{"compound": "V₃S₄ (trivanadium tetrasulfide)", "space_group": "No. 12", "measured": "volume = 15.62 Å³/atom (diffraction)", "method": "GGA-PBEsol", "mean atomic volume [Å3/atom]": 15}
{"compound": "antiperovskite Mn₃PdN", "system": "spins ferromagnetic", "measured": "Mn3PdN (Pm-3m): volume = 12.60 Å³/atom (diffraction)", "method": "GGA-PBE", "mean atomic volume [Å3/atom]": 12}
{"compound": "HfTiCSi", "space_group": "No. 160", "method": "r2SCAN meta-GGA", "mean atomic volume [Å3/atom]": 14}
{"compound": "Mn2FeCo", "space_group": "P4/mmm", "system": "+2% uniaxial strain along [001]", "method": "MEAM (force field)", "mean atomic volume [Å3/atom]": 12}
{"compound": "SrCdF4", "space_group": "P4/nmm", "method": "PET-MAD-S 1.6 (machine-learned potential)", "mean atomic volume [Å3/atom]": 14}
{"compound": "Nb₃Al₃C₅", "space_group": "No. 194", "method": "r2SCAN meta-GGA", "mean atomic volume [Å3/atom]": 11}
{"compound": "Tl₃AsSe₂S", "space_group": "No. 8", "system": "+0.8% uniaxial strain along [001]", "method": "GGA-PBE", "mean atomic volume [Å3/atom]": 31}
{"compound": "CsAlSiO₄", "space_group": "No. 173", "measured": "CsAlSiO4 (Pna21): volume = 16.22 Å³/atom (diffraction)", "method": "SevenNet-l3i5 (machine-learned potential)", "mean atomic volume [Å3/atom]": 17}
{"compound": "CdFe₂O₄ (cadmium ferrite)", "space_group": "No. 141", "method": "MACE-MPA-0 (machine-learned potential)", "remark": "doubtful", "mean atomic volume [Å3/atom]": 12}
{"compound": "Nb₂Cr₂CN", "space_group": "No. 99", "system": "-3% uniaxial strain along [100]", "method": "GGA-PBEsol", "mean atomic volume [Å3/atom]": 11}
{"compound": "Mn₁₀Ga₃As₃", "space_group": "No. 189", "method": "GGA-PBE", "mean atomic volume [Å3/atom]": 14}
{"compound": "BaCaNb₂O₆", "space_group": "No. 123", "method": "GGA-PBEsol", "mean atomic volume [Å3/atom]": 13}
{"compound": "zinc-blende boron nitride", "measured": "volume = 5.91 Å³/atom (diffraction)", "method": "SCAN", "mean atomic volume [Å3/atom]": 6}
{"compound": "ZrWC2", "space_group": "Pmm2", "method": "revTPSS", "mean atomic volume [Å3/atom]": 12}
{"compound": "LaGaIn₂O₆", "space_group": "No. 146", "method": "MACE-MPA-0+D3(BJ) (machine-learned potential)", "mean atomic volume [Å3/atom]": 13}
{"compound": "TaWMo₆", "space_group": "No. 6", "method": "PET-OMAD-S (machine-learned potential)", "mean atomic volume [Å3/atom]": 16}
{"compound": "zinc-blende gallium phosphide", "measured": "volume = 20.24 Å³/atom (diffraction)", "method": "GGA-PBEsol", "mean atomic volume [Å3/atom]": 20}
{"compound": "alpha-manganese telluride", "measured": "volume = 25.08 Å³/atom (diffraction)", "method": "MACE-MPA-0 (machine-learned potential)", "mean atomic volume [Å3/atom]": 24}
{"compound": "CsCl-type CoTi", "method": "revTPSS", "mean atomic volume [Å3/atom]": 13}
{"compound": "IrCo₃Si₄", "space_group": "No. 146", "system": "+1% uniaxial strain along [0001]", "method": "GFN1-xTB (tight binding)", "mean atomic volume [Å3/atom]": 12}
{"compound": "Ti₃Pb", "space_group": "No. 194", "system": "+3.6% biaxial strain in the (0001) plane", "method": "SevenNet-0 (machine-learned potential)", "mean atomic volume [Å3/atom]": 19}
{"compound": "Sr₂HfTiO₆", "space_group": "No. 123", "system": "at 4 GPa", "method": "GGA-PBE", "mean atomic volume [Å3/atom]": 13}
{"compound": "ZrTe₂ (zirconium ditelluride)", "space_group": "No. 164", "system": "at 6 GPa", "method": "PBE+D3(BJ)", "mean atomic volume [Å3/atom]": 25}
{"compound": "Sc₂YN₃", "space_group": "No. 164", "method": "SevenNet-0 (machine-learned potential)", "mean atomic volume [Å3/atom]": 13}
{"compound": "monoclinic sodium hydroxide", "system": "-2% biaxial strain in the (001) plane", "measured": "unstrained NaOH (P21/m): volume = 10.98 Å³/atom (diffraction)", "method": "PET-MAD-S 1.6 (machine-learned potential)", "mean atomic volume [Å3/atom]": 10}
{"compound": "CoPtGeSi", "space_group": "No. 4", "system": "+2.4% uniaxial strain along [100]", "method": "GGA-PBE", "mean atomic volume [Å3/atom]": 14}
{"compound": "YLuSi₂O₇", "space_group": "No. 15", "method": "GGA-PBEsol", "mean atomic volume [Å3/atom]": 13}
{"compound": "Fe2Co3Pt3", "space_group": "P4mm", "system": "-0.5% uniaxial strain along [100]", "method": "EAM (force field)", "mean atomic volume [Å3/atom]": 12}
{"compound": "PtPdSi₂", "space_group": "No. 31", "system": "at 3 GPa", "method": "MACE-MPA-0 (machine-learned potential)", "mean atomic volume [Å3/atom]": 15}
{"compound": "TiRuIrAl", "space_group": "No. 99", "system": "+2.4% biaxial strain in the (110) plane", "method": "r2SCAN meta-GGA", "mean atomic volume [Å3/atom]": 14}
{"compound": "TiO2", "space_group": "Fd-3m", "system": "+1.5% biaxial strain in the (001) plane", "measured": "unstrained TiO2 (P42/mnm): volume = 10.39 Å³/atom (diffraction)", "method": "DFT-LDA", "mean atomic volume [Å3/atom]": 24}
{"compound": "TiNbMoSi₆", "space_group": "No. 3", "method": "MACE-MPA-0 (machine-learned potential)", "mean atomic volume [Å3/atom]": 14}